[PET-OMat-S (machine-learned potential)] CdPbGeS4 [I-4], (001) biaxial strain, ε = -1.2%: V/N = 29.6 Å³/atom
[DFT-PBE] AlB2-type HfB2: V/N = 9.9 Å³/atom; vs experiment: volume = 9.90 Å³/atom (diffraction)
[MS2] rock-salt CsCl [Fm-3m], 2 GPa: V/N = 38.6 Å³/atom; vs experiment: CsCl (Fm-3m) at ambient pressure: volume = 43.24 Å³/atom (diffraction)
[MACE-MPA-0 (machine-learned potential)] Al2GaInS6 [Pm]: V/N = 24.4 Å³/atom
[DFT (LDA)] Cd4HgSe5 [I-4m2], +3% biaxial strain in the (100) plane: V/N = 28.8 Å³/atom
[DFT-PBEsol] WO3 [Pm-3m], -1.5% [001] uniaxial strain: V/N = 13.6 Å³/atom; vs experiment: unstrained WO3 (P21/c): volume = 13.24 Å³/atom (diffraction)
[DFT-PBEsol] Sn3SiGe4 [P3m1], (11-20) biaxial strain, ε = -1.2%: V/N = 26.1 Å³/atom
[DFT-r2SCAN] Lu [P63/mmc], +3% biaxial strain in the (0001) plane: V/N = 30.5 Å³/atom; vs experiment: unstrained Lu (P63/mmc): volume = 29.69 Å³/atom (diffraction)
[DFT-PBEsol] Li2CrSe2 [P-4m2]: V/N = 20.4 Å³/atom
[DFT-PBE] SiTi [I-4m2]: V/N = 16.0 Å³/atom
[DFT-PBEsol] beta-Si3N4 [P63/m], started as P63: V/N = 10.5 Å³/atom; vs experiment: volume = 10.40 Å³/atom (295 K, diffraction)
[DFT (LDA)] Se [P3121], at 4.5 GPa: V/N = 21.8 Å³/atom; vs experiment: Se (P3121) at ambient pressure: volume = 26.10 Å³/atom (diffraction)
[DFT-PBEsol] ThZn2 [P6/mmm]: V/N = 20.6 Å³/atom; vs experiment: volume = 21.23 Å³/atom (diffraction)
[DFT-PBE] zinc-blende CdSe [F-43m]: V/N = 29.4 Å³/atom; vs experiment: CdSe (P63mc): volume = 28.05 Å³/atom (diffraction)
[BLYP] NbTi2N3 [P-3m1], +1.5% [0001] uniaxial strain: V/N = 10.4 Å³/atom
[PET-MAD-S 1.6+D3(BJ) (machine-learned potential)] CaSrF4 [R-3m]: V/N = 14.7 Å³/atom
[MACE-MPA-0 (machine-learned potential)] Ni2Co2SiGe [P-6m2], 4 GPa: V/N = 11.0 Å³/atom
[PET-MAD-S 1.6+D3(BJ) (machine-learned potential)] Ga4TeSeS2 [P3m1], (0001) biaxial strain, ε = -3%: V/N = 23.1 Å³/atom
[DFT-PBEsol] VTaO5 [I4mm], 2 GPa: V/N = 16.8 Å³/atom; vs experiment: VTaO5 (Pnma) at ambient pressure: volume = 16.19 Å³/atom (diffraction)
[DFT-PBEsol] NiMn [R-3m] (remark: doubtful): V/N = 10.4 Å³/atom; vs experiment: NiMn (P4/mmm): volume = 11.89 Å³/atom (diffraction)
[DFT-PBEsol] Ni2NCl [P-4m2]: V/N = 12.4 Å³/atom
[DFT-PBE] OsFe3B4 [Pm]: V/N = 8.6 Å³/atom
[PET-OMat-S (machine-learned potential)] Zn2Ta [Cmmm], +0.8% [001] uniaxial strain: V/N = 15.7 Å³/atom
[EAM (force field)] ReW [P3m1], 16 GPa: V/N = 13.9 Å³/atom